* rutile-type iridium oxide, at 3 GPa: PET-OMAD-S (machine-learned potential) (remark: without LO-TO splitting) highest zone-center phonon 791 cm⁻¹; vs observed: IrO2 (rutile, P42/mnm) at ambient pressure: highest zone-centre phonon = 752 cm⁻¹ (A1g, highest of Raman-active modes only, Raman scattering)
* ScCuSn [F-43m]: PET-MAD-S 1.6 (machine-learned potential) (remark: without LO-TO splitting) highest zone-center phonon 226 cm⁻¹
* cadmium telluride (CdTe), +1% biaxial strain in the (001) plane: PBEsol (remark: without LO-TO splitting) highest zone-center phonon 141 cm⁻¹; vs observed: unstrained CdTe (F-43m): highest zone-centre phonon = 141 cm⁻¹ (Raman scattering)
* La₃ScN [#221]: PBEsol (remark: without LO-TO splitting) highest zone-center phonon 257 cm⁻¹
* osmium ditelluride (OsTe₂) [#205]: PET-OMAD-S (machine-learned potential) (remark: without LO-TO splitting) highest zone-center phonon 201 cm⁻¹
* aluminum nitride (AlN), at 4.5 GPa: PBEsol (remark: without LO-TO splitting) highest zone-center phonon 733 cm⁻¹; vs observed: AlN (F-43m): highest zone-centre phonon = 646 cm⁻¹ (film, infrared spectroscopic ellipsometry)
* ordered InP₀.₇₅As₀.₂₅ [#121]: PBEsol (remark: without LO-TO splitting) highest zone-center phonon 325 cm⁻¹
* antifluorite rubidium sulfide: PBEsol (remark: without LO-TO splitting) highest zone-center phonon 145 cm⁻¹
* L12 AuCu₃, at 12 GPa: PBEsol (remark: without LO-TO splitting) highest zone-center phonon 261 cm⁻¹
* hcp Ag [P63/mmc], +1% biaxial strain in the (0001) plane, other dimensions held: PBEsol (remark: without LO-TO splitting) highest zone-center phonon 172 cm⁻¹
* cubic strontium fluoride [#225]: r2SCAN+rVV10 (remark: without LO-TO splitting) highest zone-center phonon 295 cm⁻¹; vs observed: highest zone-centre phonon = 383 cm⁻¹ (fluorite, 300 K)
* 2H-SiC [P63mc]: PBEsol (remark: without LO-TO splitting) highest zone-center phonon 826 cm⁻¹; vs observed: SiC (3-layer polytype, F-43m): highest zone-centre phonon = 795 cm⁻¹ (Raman)
* BaAg₂As₂ [#139], on the lattice of BaPd2As2: PET-OMat-S (machine-learned potential) (remark: without LO-TO splitting) highest zone-center phonon 245 cm⁻¹
* RhCuAl₂ [#123]: PET-OMat-S (machine-learned potential) (remark: without LO-TO splitting) highest zone-center phonon 344 cm⁻¹
* CsBr2F [P4/mmm], +2% biaxial strain in the (001) plane: PBEsol (remark: without LO-TO splitting) highest zone-center phonon 274 cm⁻¹
* IrCuAl₄ [#97]: PBEsol (remark: without LO-TO splitting) highest zone-center phonon 347 cm⁻¹
* Cd₂ZnSeTe₂ [#119]: PBEsol (remark: without LO-TO splitting) highest zone-center phonon 186 cm⁻¹
* L12 scandium trialuminide [#221], at 10 GPa: r2SCAN (remark: without LO-TO splitting) highest zone-center phonon 394 cm⁻¹
* BaBi₃ [#221]: PBEsol (remark: without LO-TO splitting) highest zone-center phonon 113 cm⁻¹
* ordered Sc₀.₅In₀.₅N [#129]: SevenNet-0 (machine-learned potential) (remark: without LO-TO splitting) highest zone-center phonon 484 cm⁻¹
* ordered Mg₀.₅Zn₀.₅O [#160]: PET-MAD-S 1.6 (machine-learned potential) (remark: without LO-TO splitting) highest zone-center phonon 561 cm⁻¹
* Rb3As [P63/mmc]: PBEsol (remark: without LO-TO splitting) highest zone-center phonon 100 cm⁻¹
* LiMgAgSn [#216]: PBEsol (remark: without LO-TO splitting) highest zone-center phonon 305 cm⁻¹
* NbTaMo2 [Fm-3m]: r2SCAN (remark: without LO-TO splitting) highest zone-center phonon 248 cm⁻¹
* half-Heusler lithium zinc arsenide: PBEsol (remark: without LO-TO splitting) highest zone-center phonon 338 cm⁻¹
* InBP2 [P-4m2]: PET-OMAD-S (machine-learned potential) (remark: without LO-TO splitting) highest zone-center phonon 629 cm⁻¹
* B₂NP [#38]: GFN1-xTB (tight binding) (remark: without LO-TO splitting) highest zone-center phonon 1351 cm⁻¹
* wurtzite InSb [P63mc], started as Cmc21: PBEsol (remark: without LO-TO splitting) highest zone-center phonon 175 cm⁻¹; vs observed: InSb (zinc blende, F-43m): highest zone-centre phonon = 180 cm⁻¹ (Raman spectroscopy)
* potassium fluoride (KF) [#225], at 5 GPa: PBEsol (remark: without LO-TO splitting) highest zone-center phonon 239 cm⁻¹; vs observed: KF (Fm-3m) at ambient pressure: highest zone-centre phonon = 185.8 cm⁻¹
* Mo3Ir [Pm-3n]: r2SCAN (remark: without LO-TO splitting) highest zone-center phonon 270 cm⁻¹
* gamma-titanium aluminide [#123], -1.5% biaxial strain in the (001) plane: PET-MAD-S 1.6 (machine-learned potential) (remark: without LO-TO splitting) highest zone-center phonon 334 cm⁻¹
* zinc-blende ZnO: PBEsol (remark: without LO-TO splitting) highest zone-center phonon 385 cm⁻¹; vs observed: ZnO (P63mc): highest zone-centre phonon = 552 cm⁻¹ (the silent B1 mode, at 10 K, by inelastic neutron scattering, on a single crystal)